Simulation summary

DFT-PBEsol run on TaMoRuPt in Pmmm, No. 47 finished: lattice parameter along the a axis = 3.889 Å, cell parameter along the b axis = 3.926 Å, c-axis length = 3.955 Å, mass per unit volume = 15.76 g/cm³, mean NN distance = 2.763 Å
DFT-HSE06 run on RbMgRhCl6 in P312, No. 149 finished: calculated band gap = 3.62 eV
mBEEF run on Ba2HfSe4 in I4/mmm finished: mh* (harmonic average over directions) = 0.838 m0
MACE-MPA-0 (machine-learned potential) run on LuPO4 in P4/nbm finished: ΔHf = -3.05 eV per atom [experiment: LuPO4 (I41/amd): formation enthalpy = -1956 kJ/mol (powder, 298.15 K, oxide-melt solution calorimetry)]
vdW-DF3-opt2 run on Ti5S2Se6Te2 in P3m1, No. 156, +1% biaxial strain in the (0001) plane finished: volume per atom = 22.3 Å³/atom
SevenNet-l3i5 (machine-learned potential) run on Sc6O in P-31m, No. 162, -4.5% uniaxial strain along [0001], other dimensions held finished: frequency of the lowest Γ-point optical mode (negative values denote imaginary frequencies) = 135.2 cm^-1
DFT-r2SCAN run on CsGaAsH in P3m1, No. 156, on the lattice of CsGaPH finished: calculated band gap = 1.70 eV
MACE-MPA-0 (machine-learned potential) run on TiNiSi in P4/nmm, No. 129 finished: ΔHf = -0.80 eV per atom